Simulation summary

When TaNbW2Se8 [P-6m2, #187] (uniaxial strain ε = -1% along [11-20]) is calculated with PBE+D3(BJ), the volume is 20.4 A^3/atom.

When CoF3 [R-3c, #167] is calculated with MACE-MPA-0 (machine-learned potential), the volume is 13.4 A^3/atom. When CoF3 (R-3c) is measured, the volume is 12.09 Å³/atom (diffraction).